DFT results

According to HSE06, Cs<sub>2</sub>SrMgBi<sub>2</sub> intermetallic (P-4m2, tetragonal) has a theoretical E<sub>g</sub>^dir of 1.150 eV.

Measurements on unstrained AgAlS2 (I-42d) find a band gap of 3.13 eV (single crystal, room-temperature gap). At the r2SCAN+D3(BJ) level, AgAlS2 (P3m1) (+1% biaxial strain in the (10-10) plane) shows a theoretical E<sub>g</sub>^dir of 2.310 eV.

At the PBEsol level, the silver scandium lead oxide AgScPbO<sub>4</sub> (I-4, tetragonal) (remark: doubtful: it relaxed to a cell whose proportions differ from the given one's by over 8%) shows a theoretical E<sub>g</sub>^dir of 0.575 eV.

According to M06, CuInAl3GaO8 (R3m) (-0.5% biaxial strain in the (0001) plane) has a theoretical E<sub>g</sub>^dir of 2.241 eV.

According to GW (G0W0 from HSE06), SrCd<sub>2</sub>PbTeSe<sub>3</sub> (Pm, monoclinic) has a theoretical E<sub>g</sub>^dir of 2.474 eV.

According to DD-r2SCANH, FrBrCl (C2/m, monoclinic) (under 2 GPa) has a theoretical E<sub>g</sub>^dir of 4.213 eV.

At the BLYP level, InAl<sub>2</sub>BN<sub>4</sub> (P-42m, tetragonal) (under uniaxial strain of +2.4% in the [001] direction) shows a theoretical E<sub>g</sub>^dir of 2.298 eV.

At the HSE06 level, MgGa2S3Se (P1) (on the lattice of CdGa2S3Se) shows a theoretical E<sub>g</sub>^dir of 3.434 eV.

Experimentally, MgTe (F-43m) at ambient pressure has a band gap of 3.5 eV (quoted in the Experimental column of Table 1). At the GW (G0W0 from r2SCAN) level, MgTe (P42/mnm) (at 4 GPa) (remark: doubtful: the result may have an error that comes from the set-up or the analysis) shows a theoretical E<sub>g</sub>^dir of 1.564 eV.

According to GW (G0W0 from HSE06), B<sub>2</sub>AsSb (R3m, rhombohedral) has a theoretical E<sub>g</sub>^dir of 2.368 eV.

According to rev-vdW-DF2, La3ScS6 (P3m1) has a theoretical E<sub>g</sub>^dir of 1.858 eV.

At the HSE06 level, the magnesium cadmium telluride MgCd<sub>2</sub>Te<sub>3</sub> (Cc, monoclinic) shows a theoretical E<sub>g</sub>^dir of 2.185 eV.